Crystal & Space group & Case & Theory & Result & experiment \\
\hline
oxide argyrodite Li6PO5Br & - & in the unit cell of Li6PO5Cl & DSH & calculated smallest direct gap 9.309 eV & - \\
CaIrO3-type magnesium metagermanate & - & - & WC & calculated smallest direct gap 2.371 eV & MgGeO3 (Pbca): optical gap = 5.68 eV (polycrystal, 295 K, diffuse reflectance) \\
Cs2TlInBr4 & P2/m & - & evGW@r2SCAN & calculated smallest direct gap 5.043 eV & - \\
In2AlP2As & Cm & at 2 GPa & DFT-PBEsol & calculated smallest direct gap 0.940 eV & - \\
CdZnSeTe & I212121 & - & DFT-HSE06 & calculated smallest direct gap 1.563 eV & - \\
Ge4SnSSe4 & R3m & - & rVV10 & calculated smallest direct gap 0.271 eV & - \\
SnHgSe2 & R3m & - & DFT (LDA) & calculated smallest direct gap 0.424 eV & - \\
RbKCa2P2 & P4mm & in the unit cell of RbKCa2As2 & rSCAN & calculated smallest direct gap 1.963 eV & - \\
gurimite (barium orthovanadate) & - & -1.5% uniaxial deformation along [1-100] & DFT-HSE06 & calculated smallest direct gap 5.561 eV & unstrained Ba3V2O8 (R-3m): band gap = 3.57 eV (powder, UV-vis diffuse reflectance) \\
Hf3Si4C7 & R3m & - & DFT-HSE06 & calculated smallest direct gap 1.747 eV & - \\
LiVCoAl & F-43m & -2.4% biaxial strain parallel to (001) & DFT-HSE06 & calculated smallest direct gap 1.249 eV; E_strained − E_unstrained 13.18 meV per atom; average in-plane normal stress (+ tensile, − compressive) -7.827 GPa & - \\
LaYO4 & P1 & +1.5% biaxial strain parallel to (010) & DFT-HSE06 & calculated smallest direct gap 4.771 eV; E_strained − E_unstrained 3.634 meV per atom; average in-plane normal stress (+ tensile, − compressive) 2.680 GPa & - \\
LiICl2 & R-3m & - & HSE03 & calculated smallest direct gap 3.260 eV & - \\
BaSrAsI & R3m & (11-20) biaxial strain, ε_∥ = +1.6%, ε_⊥ = 0 & DD-RSH-CAM & calculated smallest direct gap 2.639 eV & - \\
Ti4Pt4PbSi3 & I-42m & on the lattice of Ti4Pt4GeSi3 & r2SCAN50 & calculated smallest direct gap 3.473 eV & - \\
Sn2Sb2Te5 & P-3m1 & - & r2SCAN+rVV10 & calculated smallest direct gap 0.378 eV & - \\
As4S5 & P21/m & at 4 GPa & PBE0-1/3 & calculated smallest direct gap 3.651 eV & - \\
MgGa4O7 & C2/c & at a pressure of 3 GPa & DFT-HSE06 & calculated smallest direct gap 4.624 eV & - \\
Zr2SiGeO8 & I-4m2 & -1% biaxial strain parallel to (110) & QSGW & calculated smallest direct gap 8.463 eV & - \\
TiSn2S3Se3 & P3m1 & - & r2SCAN+D3(BJ) & calculated smallest direct gap 0.557 eV & - \\
Sr2Hf3O8 & C2/m & at 3 GPa & v2-sregTM & calculated smallest direct gap 4.670 eV & - \\
Zr3GeO8 & I-42m & under +2.25% shear between [001] and [110] & DFT-HSE06 & calculated smallest direct gap 5.924 eV & - \\
CdZn4O5 & R3m & +3% biaxial strain in the (0001) plane & PBEsol+D3(BJ) & calculated smallest direct gap 0.153 eV & - \\
SrHfO3 (strontium hafnate) & R-3c & - & DFT-r2SCAN & calculated smallest direct gap 4.793 eV & SrHfO3 (Pnma): band gap = 6.1 eV (film, spectroscopic ellipsometry) \\